First-principles data

PBEsol gives LiBi (P63/mmc) (remark: doubtful) a density of states within about 0.2 eV of the Fermi level of 0.377 states/eV per atom. PBEsol predicts that MnFe₃Co₃ (Fmm2, #42) (+2.4% [010] uniaxial strain) has a net moment of 1.99 μB per atom. CHGNet 0.3.0 (machine-learned potential) predicts that TiAlB4 (P6/mmm) (+1.5% biaxial strain in the (11-20) plane) has a volume of 8.7 Å³ per atom. HSE06 gives MgCr₅Se₈ (F-43m, #216) (remark: doubtful: it includes the strain energy of another functional's geometry) an energy of formation of -0.91 eV per atom. HSE06@PBE gives Ag₂MgC₂O₆ (R-3, #148) a calculated band gap of 3.13 eV. SevenNet-0 (machine-learned potential) predicts that RbUF₆ (R-3, #148) has an energy of formation of -3.42 eV per atom. As measured, RbUF6 (C2/m) has a formation enthalpy of -2720 kJ/mol, or -3.53 eV/atom (298.15 K, solution calorimetry). r²SCAN+rVV10 gives CuPtNi2Al2 (Amm2) (+1.6% uniaxial strain along [001]) a density of states within about 0.2 eV of the Fermi level of 0.411 states/eV per atom, an energy relative to the unstrained cell of 1.370 meV/atom and a uniaxial stress, positive in tension of 2.279 GPa. SevenNet-l3i5 (machine-learned potential) gives ScYSe3 (P21/m) a shear modulus (Hill average) of 18.71 GPa, a Young's modulus (Hill average) of 47.67 GPa, a Poisson's ratio (Hill average) of 0.274, a longitudinal speed of sound in a polycrystal of 3.647 km/s, a transverse speed of sound in a polycrystal of 2.036 km/s and an elastic Debye temperature of 224.2 K. r2SCAN predicts that ordered In₀.₆Ga₀.₄As (C2, #5) (+1.2% (100) biaxial strain) has a volume of 26.4 Å³ per atom. HSE06 predicts that MnZn₁₂ (Im-3, #204) has a calculated band gap of 0.00 eV. HSE06 gives Pb₂CdSnS₄ (R3m, #160) (at the lattice parameters of Pb₂CdSnSe₄) a calculated band gap of 1.53 eV. PBEsol predicts that BeZnTe2 (Pm) has a hole mass (harmonic mean over directions) of 0.339 m_e.